BaSrCa2Zn4Si4 in C2/m / r2SCAN / volume per atom 23.2 Å3/atom
HfSnS3Se in Cm, monoclinic, ε_[010] = -0.8%, uniaxial / rev-vdW-DF2 / volume per atom 23.6 Å3/atom
C3H6N8 in P-1, triclinic, external pressure of 2 GPa / PET-OMat-S+D3(BJ) (machine-learned potential) / volume per atom 7.9 Å3/atom; vs measured: C3H6N8 (P-1) at ambient pressure: volume = 8.57 Å³/atom (150 K, diffraction)
87R-SiC in R3m, -1.5% uniaxial strain along [1-100] / HSE06 / volume per atom 10.2 Å3/atom; vs measured: unstrained SiC (R3m): volume = 10.36 Å³/atom (diffraction)
IAtCl2 in P-1, triclinic / r²SCAN+D4 / volume per atom 35.9 Å3/atom
barium orthosilicate in P21/m, monoclinic, (100)-plane biaxial strain: -1.2% / PBEsol / volume per atom 17.3 Å3/atom; vs measured: unstrained Ba2SiO4 (Pnma): volume = 15.84 Å³/atom (diffraction)
Al3B3N4P2 in P3m1, trigonal / rev-vdW-DF2 / volume per atom 10.6 Å3/atom
lanthanum oxide in Pnma, orthorhombic / PBEsol / volume per atom 15.4 Å3/atom; vs measured: La2O3 (Ia-3): volume = 18.62 Å³/atom (diffraction)
PtRhNi in P3m1, trigonal / r2SCAN / volume per atom 13.6 Å3/atom
Ge2SiC in R3m / WC / volume per atom 16.4 Å3/atom
CuFe3PtNi in Pm / PBEsol / volume per atom 11.9 Å3/atom
Rb2AgCoCl6 in P-3m1, trigonal / PET-OMat-S (machine-learned potential) / volume per atom 29.2 Å3/atom
HfCr2TiN2 in Pm, monoclinic / PBEsol / volume per atom 11.2 Å3/atom
C4H4Cl2HgN2 in C2/c / r²SCAN+D3(BJ) / volume per atom 13.0 Å3/atom
Sr2Pt4Ga3Al in P-4m2, tetragonal / PET-MAD-S 1.6 (machine-learned potential) / volume per atom 19.9 Å3/atom
MoMnFeZn in F-43m, cubic, (001)-plane biaxial strain: -4.5% / CHGNet 0.3.0 (machine-learned potential) / volume per atom 13.0 Å3/atom
WTi2Mo2C5 in R3m, rhombohedral, (0001)-plane biaxial strain: -1.2% / r2SCAN / volume per atom 10.1 Å3/atom
RbAu2PSe4 in I222, orthorhombic, (001)-plane biaxial strain: +0.75% / PET-MAD-S 1.6 (machine-learned potential) / volume per atom 29.5 Å3/atom
RuAg2Cu3 in P3m1, trigonal, (0001)-plane biaxial strain: -1.2% / PBEsol / volume per atom 13.4 Å3/atom
Co2Pt2Ni3 in C2/m, monoclinic, ε_[010] = +1.6%, uniaxial / HSE06 (remark: doubtful: it relaxed to a cell whose proportions differ from the given one's by over 8%) / volume per atom 13.1 Å3/atom
Ba2TiRuO6 in P4/mmm, P4/mmm order with 33% unlike pairs / r2SCAN / volume per atom 12.7 Å3/atom
2H-niobium disulfide, relaxed from the trigonal prismatic 2H phase / GFN1-xTB (tight binding) (remark: doubtful: it relaxed to a cell whose proportions differ from the given one's by over 8%) / volume per atom 16.3 Å3/atom
Pd12In3Sn in P4/mmm, tetragonal / HSEsol / volume per atom 15.5 Å3/atom
LiTlTiF6 in P312, trigonal / SevenNet-0 (machine-learned potential) / volume per atom 16.9 Å3/atom